Simulation summary

At the PBEsol level, tetragonal InGa2AsSb2 (I-4m2, No. 119) shows an average volume per atom of 28 Å3/atom. According to AM05, Rb3K3Ag2O2 (P-4m2) has an average volume per atom of 32 Å3/atom. At the EAM (force field) level, hcp elemental ruthenium (P63/mmc, No. 194) shows an average volume per atom of 14 Å3/atom. Measurements on it find a volume of 13.57 Å³/atom (diffraction). According to PBE, orthorhombic CuZr (Cmcm, No. 63) has an average volume per atom of 18 Å3/atom.